GW (G0W0@r2SCAN) gives PbFe₂P₄O₁₄ in P1̄, No. 2 (remark: not the ground state) a calculated widest band gap in the vicinity of the Fermi level of 4.250 eV and a calculated E_gap (HOMO-LUMO) of 4.250 eV.
Experiment gives undoped GeSe2 (amorphous) an optical gap of 2.2 eV (optical absorption). HISS gives Ge-site Pb in GeSe₂ in I4̄2d, No. 122 (1 in 10) a calculated widest band gap in the vicinity of the Fermi level of 2.154 eV and a calculated E_gap (HOMO-LUMO) of 2.154 eV.
BEEF-vdW gives a neutral O vacancy (site 4 of 4) in NaLaNiWO6 in P21/m (40-atom cell) a calculated widest band gap in the vicinity of the Fermi level of 0.489 eV and a calculated E_gap (HOMO-LUMO) of 0.000 eV.
BEEF-vdW gives Cd substituting for Zn in In2MnZnF6 in Fm-3m (1 in 4) (remark: doubtful: the cells may differ in a second way, such as a distortion that only some of them made, so their differences needn't come from the stated change) a calculated widest band gap in the vicinity of the Fermi level of 1.915 eV and a calculated E_gap (HOMO-LUMO) of 1.915 eV.
In the lab, undoped KTaN2 (Pbca) shows a band gap of 2.5 eV (powder, diffuse reflectance). RS-DDH predicts that a neutral vacant K site in KTaN₂ in I4̄2d, No. 122 (32-atom cell) (remark: doubtful: the k-mesh, or the interpolation on it, may be too coarse) has a calculated widest band gap in the vicinity of the Fermi level of 3.554 eV.
DFT (PBEsol) predicts that Pb-site Ga in TiPdPb in F4̄3m, No. 216 (1 in 8) (remark: doubtful) has a calculated widest band gap in the vicinity of the Fermi level of 0.380 eV.
HSE06 hybrid DFT gives a neutral vacant B site (site 2 of 2) in beta-HgB₄O₇ (48-atom cell) (remark: doubtful) a calculated widest band gap in the vicinity of the Fermi level of 1.148 eV, a calculated E_gap (HOMO-LUMO) of 1.148 eV, a total spin moment ms of the cell of 1.003 μB and a largest on-site spin moment of 0.640 μB.
r2SCAN meta-GGA predicts that Pb₃S₂Se in Cm, No. 8 has a calculated widest band gap in the vicinity of the Fermi level of 0.745 eV and a calculated E_gap (HOMO-LUMO) of 0.745 eV.
DFT (PBEsol) predicts that the neutral H interstitial in Ca₂LaFeO₆ in R3̄, No. 148 (40-atom cell) (remark: not the ground state; doubtful) has a calculated widest band gap in the vicinity of the Fermi level of 0.790 eV.
r2SCAN0 gives Al-site Si in YAlGeO₅ in Pbam, No. 55 (1 in 4) a calculated widest band gap in the vicinity of the Fermi level of 4.758 eV, a calculated E_gap (HOMO-LUMO) of 1.267 eV, a total spin moment ms of the cell of 1 μB and a largest on-site spin moment of 0.085 μB.
In experiments on TiO2 (Pbcn), the band gap is 3.18 eV (powder, nanostructure, valence-loss EELS and UV-VIS diffuse reflectance). HISS predicts that Ti-site Ge in TiO₂-II (1 in 8) has a calculated widest band gap in the vicinity of the Fermi level of 4.706 eV and a calculated E_gap (HOMO-LUMO) of 4.706 eV.
MS0 predicts that Bi-site Ge (site 3 of 4) in Bi₄Sb₂S₂Te₇ in P1, No. 1 (1 in 8) has a calculated widest band gap in the vicinity of the Fermi level of 0.339 eV and a calculated E_gap (HOMO-LUMO) of 0.000 eV.
Experimentally, undoped CdGeAs2 (I-42d) has a band gap of 0.56 eV (295 K, infrared transmission). HSE06 hybrid DFT gives Ge-site Cr in chalcopyrite CdGeAs₂ (1 in 8) a calculated widest band gap in the vicinity of the Fermi level of 0.497 eV, a calculated E_gap (HOMO-LUMO) of 0.497 eV, a total spin moment ms of the cell of 2 μB and a largest on-site spin moment of 3.057 μB.
rSCAN gives GaAl2As3 in Pm a calculated widest band gap in the vicinity of the Fermi level of 1.771 eV and a calculated E_gap (HOMO-LUMO) of 1.771 eV.
HSE06 hybrid DFT predicts that a neutral vacant O site (site 4 of 5) in Na₃LiWO₅ in P1̄, No. 2 (40-atom cell) has a calculated widest band gap in the vicinity of the Fermi level of 2.895 eV and a calculated E_gap (HOMO-LUMO) of 2.201 eV.
HSE06 hybrid DFT predicts that a two-dimensional (2D) nanosheet of ScAgP₂Se₆ has a calculated widest band gap in the vicinity of the Fermi level of 2.736 eV and a calculated E_gap (HOMO-LUMO) of 2.736 eV.
As measured, undoped AlSb (sphalerite, F-43m) has a band gap of 1.6 eV (298 K). HSE06 hybrid DFT predicts that Al-site B in AlSb in F4̄3m, No. 216 (1 in 27) has a calculated widest band gap in the vicinity of the Fermi level of 1.358 eV and a calculated E_gap (HOMO-LUMO) of 1.358 eV.
DD-PBE0 predicts that LaMnF₅ in C2/c, No. 15 (remark: not the ground state) has a calculated widest band gap in the vicinity of the Fermi level of 7.702 eV, a calculated E_gap (HOMO-LUMO) of 7.702 eV and a largest on-site spin moment of 4.452 μB.
When CdZn3O4 (alloy, P63mc) is measured, the band gap is 2.46 eV (film, near-band-edge luminescence). r2SCAN meta-GGA predicts that Mg substituting for Cd in CdZn3O4 in Pmn21 (1 in 4) has a calculated widest band gap in the vicinity of the Fermi level of 1.025 eV and a calculated E_gap (HOMO-LUMO) of 1.025 eV.
r2SCANh predicts that Ca2LaNbO6 in Pc has a calculated widest band gap in the vicinity of the Fermi level of 4.899 eV and a calculated E_gap (HOMO-LUMO) of 4.899 eV.
HSE06 hybrid DFT gives Au-site Mg in Au₃NbTe₄ in P4̄3m, No. 215 (1 in 12) a calculated widest band gap in the vicinity of the Fermi level of 1.056 eV and a calculated E_gap (HOMO-LUMO) of 0.000 eV.
B3LYP predicts that a neutral vacant P site in GaB₄P₄Sb in I4̄, No. 82 (30-atom cell) (remark: doubtful: the moment doesn't fit the electron count, so bands are partly filled on this k-mesh) has a calculated widest band gap in the vicinity of the Fermi level of 0.664 eV, a calculated E_gap (HOMO-LUMO) of 0.000 eV, a total spin moment ms of the cell of 0.750 μB and a largest on-site spin moment of 0.268 μB.
HSE06 hybrid DFT gives Ag-site Cd in Cs₃Ag₃P₂ in R3̄m, No. 166 (1 in 12) a calculated widest band gap in the vicinity of the Fermi level of 1.931 eV and a calculated E_gap (HOMO-LUMO) of 0.000 eV.
r2SCAN meta-GGA gives a neutral vacant Pb site (next to 4 S and 2 Se) in ordered PbS₀.₇₅Se₀.₂₅ in P1̄, No. 2 (32-atom cell) a calculated widest band gap in the vicinity of the Fermi level of 0.904 eV and a calculated E_gap (HOMO-LUMO) of 0.000 eV.
r2SCAN meta-GGA gives Bi substituting for Zn (site 2 of 2) in Mg5Zn3Se8 in Cmm2 (1 in 6) a calculated widest band gap in the vicinity of the Fermi level of 0.911 eV and a calculated E_gap (HOMO-LUMO) of 0.534 eV.
DD-r2SCANH gives a neutral vacant Se site (site 2 of 7) in ordered W₀.₂₅Mo₀.₇₅S₀.₂₅Se₁.₇₅ in P3m1, No. 156 (36-atom cell) a calculated widest band gap in the vicinity of the Fermi level of 1.050 eV and a calculated E_gap (HOMO-LUMO) of 1.050 eV.
HSE06 hybrid DFT predicts that Pb₅SnS₂Te₄ in Pm, No. 6 has a calculated widest band gap in the vicinity of the Fermi level of 0.853 eV and a calculated E_gap (HOMO-LUMO) of 0.853 eV.
DD-RSH-CAM gives neutral interstitial Sc in AcScTeO₆ in P312, No. 149 (27-atom cell) (remark: doubtful) a calculated widest band gap in the vicinity of the Fermi level of 2.690 eV.
r2SCAN meta-GGA gives Ga-site B in GaAl₂Sb₃ in Cc, No. 9 (1 in 6) a calculated widest band gap in the vicinity of the Fermi level of 1.094 eV and a calculated E_gap (HOMO-LUMO) of 1.094 eV.
SOGGA gives Zn-site Al (site 1 of 3) in Cd₃Zn₃STe₅ in P1, No. 1 (1 in 6) a calculated widest band gap in the vicinity of the Fermi level of 0.599 eV and a calculated E_gap (HOMO-LUMO) of 0.000 eV.
HSE06 hybrid DFT predicts that N-site S (site 1 of 3) in YScN₂ in C2, No. 5 (1 in 24) has a calculated widest band gap in the vicinity of the Fermi level of 1.012 eV and a calculated E_gap (HOMO-LUMO) of 0.000 eV.
HSE06 hybrid DFT predicts that ordered InP₀.₅Sb₀.₅ in Pm, No. 6 has a calculated widest band gap in the vicinity of the Fermi level of 0.323 eV and a calculated E_gap (HOMO-LUMO) of 0.323 eV.